Crystal	Space group	System	Method	Result	lab value
CuO₆Sc₃	Ia3̄	neutral oxygen vacancy (V_O)	r2SCAN meta-GGA	vacancy-induced change in total magnetic moment 0.00 μB	-
HfOs₄Sc₂Ta	R3̄m	(101̄1) surface	r2SCAN meta-GGA	surface formation energy 3.07 J m⁻²	-
RaIr2P2	P3221	(01-12) surface	r2SCAN meta-GGA	surface formation energy 0.95 J m⁻²	-
MgO₄SiV	P4₁22	neutral silicon vacancy (Vac_Si), Si-rich	r²SCAN+U	formation energy 5.75 eV	-
MgSe	I4/m	-	r²SCAN+rVV10	magnetic moment per atom 0.00 μ_B/atom	-
AgAlTeSe	I212121	-	r²SCAN+rVV10	average volume per atom 27.2 Å³ per atom	-
O₂Sr	I4/mmm	-	r2SCAN meta-GGA	average volume per atom 13.9 Å³ per atom	volume = 13.76 Å³/atom (diffraction)
WAl3	C2/m	-	r2SCAN meta-GGA	theoretical density 7.31 g cm⁻³; formation energy with respect to competing phases 41 meV per atom; energy of cohesion 4.84 eV per atom; density of states at the Fermi level 0.32 per eV per atom	-